{"compound": "Ca3Ni7B2", "space_group": "R-3m", "method": "DFT (r2SCAN)", "volume [Å³/atom]": 13.2, "lab value": "volume = 13.71 Å³/atom (diffraction)"}
{"compound": "Ba3Fe2O6", "space_group": "P21/c, #14", "method": "r2SCAN+U", "net moment [μB/atom]": 0.00}
{"compound": "NdTiGe", "space_group": "P4/nmm, #129", "method": "DFT (r2SCAN)", "energy of formation [eV/atom]": -0.75}
{"compound": "chalcopyrite copper aluminum sulfide", "method": "the RPA on the bulk modulus (on r2SCAN's orbitals)", "bulk modulus by the RPA [GPa]": 81.1, "lab value": "bulk modulus = 99 GPa (chalcopyrite)"}
{"compound": "ThNi2In2", "space_group": "C2/m, #12", "method": "DFT (r2SCAN)", "bulk modulus [GPa]": 105}
{"compound": "Ni5O6", "space_group": "C2/m, #12", "method": "DFT (r2SCAN)", "largest atomic moment [μB]": 1.56, "magnetisation [T]": 0.00, "lead of parallel spins over the best other order [meV per magnetic atom]": -89}
{"compound": "In5As3S3", "space_group": "Pmm2, #25", "method": "hybrid DFT (HSE06)", "calculated band gap [eV]": 1.00}
{"compound": "CaCoF5", "space_group": "C2/c, #15", "method": "r2SCAN+U", "density [g/cm³]": 3.24, "energy above competing phases [meV/atom]": -12}